First-principles data

formula	symmetry	case	experiment	functional	remark	result
InNbO₄ (indium niobate)	I4₁md	-	InNbO4 (P2/c): highest zone-centre phonon 817 cm⁻¹ (powder, Raman spectroscopy)	DFT (r2SCAN)	without LO-TO splitting	highest-frequency Γ mode without LO–TO splitting 810 1/cm
FeIr₂Rh₂	Cm	-	-	DFT (r2SCAN)	not the ground state	mean nearest-neighbour (NN) distance of iridium for a coordination number of 12 2.685 Å; mean nearest-neighbour (NN) distance of rhodium for a coordination number of 12 2.688 Å
ScGaN2	P2/m	-	-	DFT (r2SCAN)	-	computed band gap 1.68 eV
TaRu2	P63/mmc	-	-	PET-OMat-S (machine-learned potential)	-	formation energy from the elements -0.16 eV per atom
Hg₄CdS₃Se₂	I4mm	-	-	r2SCAN+SOC	-	near-Fermi-level density of states (DOS, window half-width ≈ 0.2 eV) 0.367 states/eV per atom
Zn3CdSe4	Amm2	-	-	DFT (r2SCAN)	-	atomic volume 25.4 Å³ per atom
MgPt2In	I4/mmm	+1.5% biaxial strain in the (001) plane	-	DFT (PBEsol)	without LO-TO splitting	highest-frequency Γ mode without LO–TO splitting 279 1/cm
Zn₄SSe₃	I-42m	+1% uniaxial strain along [001]	-	hybrid DFT (HSE06)	-	computed min. direct gap 2.588 eV
Tl₂HSBr	P4mm	on the lattice of Tl2HSI	-	hybrid DFT (HSE06)	-	computed min. direct gap 2.663 eV
ZrSi₅N₈	R-3m	on the lattice of ZrGe5N8	-	DFT (r2SCAN)	-	computed min. direct gap 1.518 eV
Al₃P₂As	I-4m2	+1% biaxial strain in the (110) plane, other dimensions held	-	DFT (PBEsol)	-	strain energy 2.278 meV per atom; mean biaxial stress (tension positive) 1.758 GPa
Ca₂BN₂Cl	R-3m	-	Ca2BN2Cl (orthorhombic): density 2.523 g/cm³ (from X-ray cell)	DFT (r2SCAN)	-	a 3.824 Å; cell parameter along the c axis 25.06 Å; ρ 2.424 g/cm³; mean nearest-neighbor separation 1.953 Å